DFT results

[AM05] orthoferrite SmFeO3 (space group Pnma) (remark: 4f moments left out): spin moment of Fe = 3.46 μB [experiment: ordered moment 3.692 μB (single crystal, for Fe, single-crystal neutron diffraction at 300 K)]
[PBE0, Reuss's bound, as under hydrostatic pressure] α-bismuth triborate: bulk modulus = 32 GPa [experiment: bulk modulus 38 GPa (high-pressure powder XRD)]
[r2SCANh] C40 tantalum disilicide: lattice constant a = 4.766 Å, lattice constant c = 6.553 Å [experiment: a = 4.784, c = 6.57 Å (hexagonal)]
[SCAN] indium vanadate-III: volume = 13 Å³/atom [experiment: volume 13.53 Å³/atom (diffraction)]
[RPA] Ag1 Ti2 (space group I4/mmm), geometry: r2SCAN: cohesive energy = 4.04 eV per atom
[optB86b-vdW] silver orthovanadate (space group C2/c): formation energy = -1.2 eV/atom
[revPBE] eulytine-type bismuth germanate (remark: of the electrons alone, at long wavelengths): refractive index = 2.10, birefringence = 0.000 [experiment: refractive index 2.1 (single crystal, at 480 nm)]
[HISS] indium antimonide, geometry: r2SCAN-rVV10: computed band gap = 0.7 eV [experiment: band gap 0.17 eV (zincblende, 300 K)]
[r2SCAN0] blue bronze K3Mo10O30: lattice constant a = 18.449 Å, lattice constant b = 7.481 Å, lattice constant c = 9.973 Å, cell angle β = 119.08 degrees
[DFT (r2SCAN)] chalcopyrite zinc germanium phosphide: volume = 20 Å³/atom [experiment: volume 20.05 Å³/atom (diffraction)]
[rVV10] rocksalt europium selenide: elastic constant C33 = 125 GPa, elastic constant C44 = 21.9 GPa, elastic constant C66 = 21.9 GPa [experiment: C44 22.8 GPa (cubic, 77 K)]
[hybrid DFT (HSE06)] celestine (strontium sulfate) (space group Pnma), geometry: r2SCAN (remark: on the structure from r²SCAN, of the electrons alone, at long wavelengths): refractive index = 1.62, birefringence = 0.0105 [experiment: refractive index 1.6237 (celestite, at 589 nm, anisotropic crystal), size of the birefringence 0.009 (celestite, single crystal, at 589 nm)]
[r2SCAN+D4] Ce3Pd3Bi4 (space group I-43d): formation energy = -0.9 eV/atom
[revPBE+D3] orthorhombic copper germanate (space group Pmma): spin moment of Cu = 0.58 μB
[hybrid DFT (HSE06)] hcp holmium (remark: 4f moments left out): spin moment of Ho = 0.38 μB [experiment: ordered moment 10 μB (hcp, for Ho, neutron diffraction)]
[HSE06+D3] cobalt diphosphide (space group P2_1/c): lattice constant a = 5.434 Å, lattice constant b = 5.445 Å, lattice constant c = 5.495 Å, cell angle β = 115.98 degrees [experiment: a = 5.55, b = 5.54, c = 5.61 Å (powder, on the paper's own axes)]